Calculated properties

Calculations on CdSiN2 (R3m) (at 16 GPa) with PBE (remark: without LO-TO splitting) yield a highest Γ-point phonon frequency of 1129 cm⁻¹.
With PBEsol, we obtain for zinc-blende InAs (F-43m) (+0.75% uniaxial strain along [111]) (remark: without LO-TO splitting) a highest Γ-point phonon frequency of 207 cm⁻¹. As measured, unstrained InAs (zinc blende, F-43m) has a highest zone-centre phonon of 217.3 cm⁻¹ (300 K, Raman).
Calculations on CrMnSi2 (Pmn21) with PET-OMat-S (machine-learned potential) (remark: without LO-TO splitting) yield a highest Γ-point phonon frequency of 457 cm⁻¹.
Calculations on CuCo2Ni (P4/mmm) with MACE-MPA-0 (machine-learned potential) (remark: without LO-TO splitting) yield a highest Γ-point phonon frequency of 253 cm⁻¹.
With PBE, we obtain for ordered W0.5Mo0.5N (P-6m2) (+1% biaxial strain in the (0001) plane) (remark: without LO-TO splitting) a highest Γ-point phonon frequency of 494 cm⁻¹.
Calculations on Mg3S2Se (P3m1) with r2SCAN (remark: without LO-TO splitting) yield a highest Γ-point phonon frequency of 377 cm⁻¹.
Calculations on ordered W0.5Mo0.5SSe (P-6m2) (+1% biaxial strain in the (0001) plane, other dimensions held) with GFN1-xTB (tight binding) (remark: doubtful: it relaxed to a cell whose proportions differ from the given one's by over 8%; without LO-TO splitting) yield a highest Γ-point phonon frequency of 392 cm⁻¹.
Calculations on tetragonal tungstia (P4/nmm) (+3% uniaxial strain along [110]) with PBEsol (remark: without LO-TO splitting) yield a highest Γ-point phonon frequency of 983 cm⁻¹.
Calculations on GaNO4 (I-4) with PBEsol (remark: without LO-TO splitting) yield a highest Γ-point phonon frequency of 901 cm⁻¹.
Calculations on Hf3Ti3PtAl2 (Amm2) with MACE-MPA-0 (machine-learned potential) (remark: without LO-TO splitting) yield a highest Γ-point phonon frequency of 281 cm⁻¹.
Calculations on InGa3Te2Se2 (P3m1) with PET-OMat-S+D3(BJ) (machine-learned potential) (remark: without LO-TO splitting) yield a highest Γ-point phonon frequency of 277 cm⁻¹.
With SevenNet-0 (machine-learned potential), we obtain for ordered PtGe0.125Si0.875 (Pm) (remark: without LO-TO splitting) a highest Γ-point phonon frequency of 359 cm⁻¹.